First-principles data

Au1 Pd2 V1 (P4/mmm) by DFT-r2SCAN (remark: without LO-TO splitting) -> highest zone-center phonon frequency 276 cm-1
InGaB4N6 (Cm) by DFT-r2SCAN (remark: without LO-TO splitting) -> highest zone-center phonon frequency 1323 cm-1
Al3 As5 B1 Ga1 (R3m), (0001) biaxial strain, ε = -1.5% by DFT-r2SCAN (remark: without LO-TO splitting) -> highest zone-center phonon frequency 633 cm-1
Mg2 Pb1 Se4 Sn1 (Pmm2) by MACE-MPA-0 (machine-learned potential) (remark: without LO-TO splitting) -> highest zone-center phonon frequency 216 cm-1
Y2Pt2Zn (Immm) by DFT-PBEsol (remark: without LO-TO splitting) -> highest zone-center phonon frequency 216 cm-1
ordered Ga0.5Al0.5N (P4/nmm), pressurized to 2 GPa by DFT-PBEsol (remark: without LO-TO splitting) -> highest zone-center phonon frequency 720 cm-1
Ba1 Cu2 Mg2 (I4/mmm) by DFT-HSE06 (remark: without LO-TO splitting) -> highest zone-center phonon frequency 221 cm-1
B2 RuAl, (110) biaxial strain, ε∥ = +1.5%, ε⊥ = 0 by vdW-DF3-opt2 (remark: without LO-TO splitting) -> highest zone-center phonon frequency 304 cm-1
Bi1 Cu1 O8 W2 (P1), (001) biaxial strain, ε∥ = +1%, ε⊥ = 0 by DFT-PBEsol (remark: without LO-TO splitting) -> highest zone-center phonon frequency 871 cm-1
Ag1 Au1 K2 S2 (C2/m) by SevenNet-l3i5 (machine-learned potential) (remark: without LO-TO splitting) -> highest zone-center phonon frequency 357 cm-1
Cd1 Cl2 F2 Rb2 (I4/mmm) by DFT-r2SCAN (remark: without LO-TO splitting) -> highest zone-center phonon frequency 316 cm-1
Hg2 Se3 Te1 Zn2 (Pm), fixed Cd2Zn2Se3Te cell by PET-OMAD-S (machine-learned potential) (remark: without LO-TO splitting) -> highest zone-center phonon frequency 210 cm-1
CsCl-type NiAl, applied [110]–[001] shear of +1.5% by DFT-HSE06 (remark: without LO-TO splitting) -> highest zone-center phonon frequency 302 cm-1
Ca1 Pd2 Sn1 (R-3m), ε = +4.5% along [1-100], all other strain components zero by DFT-PBEsol (remark: without LO-TO splitting) -> highest zone-center phonon frequency 224 cm-1
B2 Cr1 V1 (Amm2), pressurized to 2.5 GPa by DFT-r2SCAN (remark: without LO-TO splitting) -> highest zone-center phonon frequency 817 cm-1
Pt2 S4 Se2 Sn1 (P3m1), uniaxial strain ε = -1.5% along [1-100] by r2SCAN+D3(BJ) (remark: without LO-TO splitting) -> highest zone-center phonon frequency 349 cm-1
Fe1 Mn5 (P-62m), applied [11-20]–[1-100] shear of +1.12% by DFT-PBEsol (remark: without LO-TO splitting) -> highest zone-center phonon frequency 300 cm-1
beta-Ga2O3 (C2/m), uniaxial strain ε = -1% along [010] by DFT-r2SCAN (remark: without LO-TO splitting) -> highest zone-center phonon frequency 764 cm-1; vs measured: Ga2O3 (C2/m): highest zone-centre phonon = 767 cm⁻¹ (at room temperature, by Raman scattering, on a single crystal)
Ge2 Pb7 Sn3 (Cm) by PET-OMat-S (machine-learned potential) (remark: without LO-TO splitting) -> highest zone-center phonon frequency 178 cm-1
Sn3GeS2Se6 (P3m1), -1.2% uniaxial strain along [1-100] by rVV10 (remark: without LO-TO splitting) -> highest zone-center phonon frequency 298 cm-1
hexagonal close-packed Ni, applied [1-100]–[11-20] shear of +1.5% by CHGNet 0.3.0 (machine-learned potential) (remark: without LO-TO splitting) -> highest zone-center phonon frequency 290 cm-1
B6 Mo2 W1 (R-3m) by HISS (remark: without LO-TO splitting) -> highest zone-center phonon frequency 920 cm-1
Cd2OS (P3m1) by DFT-r2SCAN (remark: without LO-TO splitting) -> highest zone-center phonon frequency 420 cm-1
YAgS2 (P212121), on the lattice of YAgSe2 by DFT-r2SCAN (remark: without LO-TO splitting) -> highest zone-center phonon frequency 309 cm-1
NbIr3 (Pm-3m), +2% uniaxial strain along [110] by DFT-r2SCAN (remark: without LO-TO splitting) -> highest zone-center phonon frequency 173 cm-1
Cd4HgSSe4 (R3m), +1.6% biaxial strain in the (0001) plane by Stillinger-Weber (force field) (remark: without LO-TO splitting) -> highest zone-center phonon frequency 350 cm-1
B2 Ba3 O12 Sn3 (P-62m) by DFT-r2SCAN (remark: without LO-TO splitting) -> highest zone-center phonon frequency 1325 cm-1
rock-salt ZnO (Fm-3m), +1% uniaxial strain along [001], other dimensions held by DFT (LDA) (remark: without LO-TO splitting) -> highest zone-center phonon frequency 247 cm-1; vs measured: ZnO (P63mc): highest zone-centre phonon = 552 cm⁻¹ (the silent B1 mode, at 10 K, by inelastic neutron scattering, on a single crystal)
BaSrCa2As2O (I4mm), on the lattice of BaSrCa2Sb2O by MACE-MPA-0 (machine-learned potential) (remark: without LO-TO splitting) -> highest zone-center phonon frequency 285 cm-1
C2 N4 Si1 (Pn-3m) by DFT-r2SCAN (remark: without LO-TO splitting) -> highest zone-center phonon frequency 2459 cm-1
Au4 Br3 Cl1 Se4 (P1) by DFT-PBEsol (remark: without LO-TO splitting) -> highest zone-center phonon frequency 321 cm-1
ScY3Ag2 (P4/mmm) by MACE-MPA-0 (machine-learned potential) (remark: without LO-TO splitting) -> highest zone-center phonon frequency 164 cm-1